DFT results

- theta-CuGa₂: DFT-PBEsol atomic volume 14.9 Å³ per atom [experimental value: volume = 15.59 Å³/atom (diffraction)]
- trigonal HfCo₂NiSi₅ (space group No. 156): DFT-r2SCAN unit-cell edge length a 3.851 Å, unit cell dimension c 9.691 Å
- beta-arsenic telluride (space group No. 166), freestanding sheet, 3 layers: HSE06+D3 cleavage energy E_cl 0.30 J/m²
- Heusler TiNi₂Ga: SevenNet-l3i5 (machine-learned potential) atomic volume 12.8 Å³ per atom [experimental value: volume = 12.71 Å³/atom (diffraction)]
- Pd3Au2Cu3 (space group Pmmm): DFT-r2SCAN density of electronic states g(E) within roughly 0.4 eV on either side of the Fermi level 0.452 states/eV per atom
- monoclinic PdRhRu₁₂ (space group No. 10): r2SCAN+SOC theoretical VBM–CBM gap 0.00 eV
- Ta7Mo (space group Pmmm), neutral Ta-on-Mo antisite, 32-atom cell, Mo-rich: r2SCAN+D3(BJ)-ATM E_f 0.49 eV
- β-TaNO (space group No. 14), substitutional As impurity at the N site, 1 in 16: DFT-HSE06 energy of substitution 6.05 eV
- Heusler DyPd₂Sn, substitutional In impurity at the Sn site, 1 in 8: DFT-PBEsol unit-cell edge length a 6.691 Å, average distance from the impurity site to the 8 nearest atoms 2.897 Å, atomic volume change ΔΩ/Ω_0 0.087 %
- orthorhombic TaPd₂Au (space group No. 69): DFT-r2SCAN density of electronic states g(E) within roughly 0.4 eV on either side of the Fermi level 0.554 states/eV per atom, G_VRH 77.17 GPa, Young's modulus (Voigt–Reuss–Hill average) 207.5 GPa, VRH Poisson's ratio 0.344, v_L (polycrystal) 4.575 km/s, aggregate shear-wave velocity V_S 2.229 km/s
- orthorhombic HfZr₃NbN₅ (010) (space group No. 44), 4.5 Å film: DFT-r2SCAN electron work function 2.65 eV
- Mg2RhAl4Ge2 (space group C2/m), neutral Al vacancy, 36-atom cell: DFT-HSE06 density of electronic states g(E) within roughly 0.4 eV on either side of the Fermi level 0.161 states/eV per atom
- monoclinic NbW₃Se₆Te₂ (space group No. 6), substitutional Ta impurity at the W site (site 1 of 3), 1 in 6: r2SCAN+rVV10+SOC (remark: doubtful: it includes the strain energy of another functional's geometry) energy of substitution -1.09 eV
- tetragonal Ta₄Nb₄Mo (100) (space group No. 139), 9.8 Å film: r2SCAN+SOC (remark: doubtful: it includes the strain energy of another functional's geometry) surface energy σ 2.67 J/m²
- monoclinic VReCoPt (space group No. 10): DFT-HSE06 theoretical VBM–CBM gap 0.00 eV
- SnGe2Si7 (space group Imm2), Ga substituting for Si (site 4 of 7), 1 in 35: DFT-PBEsol (remark: doubtful) energy of substitution 0.23 eV